{"formula": "W2Se3Te", "sg": "P3m1", "case": "-1.5% biaxial strain in the (0001) plane", "xc": "M06-SX", "calculated minimum vertical band gap [eV]": 1.862}
{"formula": "CsScGeBr6", "sg": "No. 149", "case": "+3% shear strain between [11-20] and [0001]", "xc": "HISS+SOC", "calculated minimum vertical band gap [eV]": 4.293}
{"formula": "K2Pt3Se4", "sg": "Fmmm", "xc": "RS-DDH", "calculated minimum vertical band gap [eV]": 2.110}
{"formula": "CsCdClBr2", "sg": "No. 11", "xc": "AM05", "calculated minimum vertical band gap [eV]": 3.118}
{"formula": "ordered Ga0.5Al0.5N", "sg": "No. 156", "xc": "DFT-HSE06", "calculated minimum vertical band gap [eV]": 4.227}
{"formula": "AuGaS2", "sg": "R-3m", "xc": "DFT-HSE06", "calculated minimum vertical band gap [eV]": 2.440}
{"formula": "In2GaAl3P6", "sg": "No. 115", "xc": "M06-2X", "calculated minimum vertical band gap [eV]": 4.455}
{"formula": "B1 aluminum nitride", "case": "-1.5% biaxial strain in the (111) plane, other dimensions held", "xc": "DFT (LDA)", "calculated minimum vertical band gap [eV]": 6.232, "experiment": "AlN (F-43m): smallest direct gap = 5.93 eV (film, spectroscopic ellipsometry)"}
{"formula": "magnesium hexafluorotitanate", "sg": "No. 12", "xc": "DFT (LDA)", "calculated minimum vertical band gap [eV]": 4.667}
{"formula": "alpha-CdSO4", "sg": "Pmn21", "case": "at 4 GPa", "xc": "DFT-HSE06", "calculated minimum vertical band gap [eV]": 5.846}
{"formula": "BSF", "sg": "Amm2", "xc": "DD-r2SCANH", "calculated minimum vertical band gap [eV]": 5.750}
{"formula": "CsRbCa2AsSb", "sg": "P4mm", "xc": "HISS+SOC", "calculated minimum vertical band gap [eV]": 2.273}
{"formula": "SrSnSeO6", "sg": "No. 149", "xc": "DFT-HSE06", "calculated minimum vertical band gap [eV]": 4.465, "modulus of rigidity (Hill average) [GPa]": 51.69, "Hill-averaged Young's modulus [GPa]": 133.5, "stiffness matrix element C11 [GPa]": 247.8, "stiffness matrix element C12 [GPa]": 116.8, "stiffness matrix element C13 [GPa]": 50.92}
{"formula": "Sn2Pb3Se2Te3", "sg": "No. 160", "case": "-1.6% uniaxial strain along [1-100]", "xc": "optB88-vdW", "calculated minimum vertical band gap [eV]": 0.316}
{"formula": "cubic dicalcium stannide", "sg": "No. 225", "xc": "DFT-HSE06", "calculated minimum vertical band gap [eV]": 1.235, "experiment": "Ca2Sn (PbCl2 type, Pnma): band gap = 0.9 eV"}
{"formula": "Sr2Ca2SbBiO", "sg": "No. 107", "case": "+2% uniaxial strain along [001], other dimensions held", "xc": "DD-r2SCANH", "calculated minimum vertical band gap [eV]": 1.900}
{"formula": "YWN3", "sg": "No. 40", "xc": "GW (G0W0 from HSE06)", "calculated minimum vertical band gap [eV]": 3.052}
{"formula": "Cu3In2AlO6", "sg": "No. 12", "xc": "r2SCAN+rVV10", "calculated minimum vertical band gap [eV]": 1.107}
{"formula": "RaSrMgMoO6", "sg": "No. 216", "xc": "r2SCANh", "calculated minimum vertical band gap [eV]": 3.341}
{"formula": "TaPtAl", "sg": "No. 216", "case": "on the lattice of TaPtGa", "xc": "DFT-r2SCAN", "calculated minimum vertical band gap [eV]": 0.819}
{"formula": "ScSeCl", "sg": "Pmmn", "xc": "HSE06+D3", "calculated minimum vertical band gap [eV]": 2.443}
{"formula": "YMoN3", "sg": "Cmcm", "xc": "DFT-HSE06", "calculated minimum vertical band gap [eV]": 1.886}
{"formula": "HfZr2GeC4", "sg": "No. 156", "case": "on the lattice of HfZr2SiC4", "xc": "DFT (LDA)", "calculated minimum vertical band gap [eV]": 0.895}
{"formula": "B3PAsSb", "sg": "No. 156", "case": "-1.5% biaxial strain in the (0001) plane", "xc": "r2SCAN0", "calculated minimum vertical band gap [eV]": 3.275}
{"formula": "HfZrPtSe6", "sg": "No. 156", "xc": "DFT-HSE06", "calculated minimum vertical band gap [eV]": 1.485}
{"formula": "BeMgCd2Te4", "sg": "No. 111", "case": "-0.8% biaxial strain in the (001) plane", "xc": "DFT-PBEsol", "calculated minimum vertical band gap [eV]": 1.508}
{"formula": "Ti2Pt2GeSi", "sg": "R3m", "case": "-1% biaxial strain in the (0001) plane", "xc": "SCAN", "calculated minimum vertical band gap [eV]": 1.433}
{"formula": "arsenic selenide", "sg": "No. 164", "case": "at 1 GPa", "xc": "HSE06+D3", "calculated minimum vertical band gap [eV]": 0.889, "experiment": "As2Se3 (phase not stated) at ambient pressure: smallest direct gap = 2.2 eV (single crystal, optical absorption and photoconduction)"}
{"formula": "BeZn3Se4", "sg": "No. 6", "case": "+2.4% biaxial strain in the (010) plane", "xc": "DFT-r2SCAN", "calculated minimum vertical band gap [eV]": 2.042}
{"formula": "CdInAsTe", "sg": "No. 160", "xc": "r2SCANh", "calculated minimum vertical band gap [eV]": 0.457}
{"formula": "Ba2GaVO6", "sg": "No. 225", "case": "on the lattice of Ba2GaTaO6", "xc": "DFT-HSE06", "calculated minimum vertical band gap [eV]": 2.756}
{"formula": "Cs4ZnP2", "sg": "No. 166", "case": "+1.6% biaxial strain in the (0001) plane", "xc": "HISS+SOC", "calculated minimum vertical band gap [eV]": 1.883}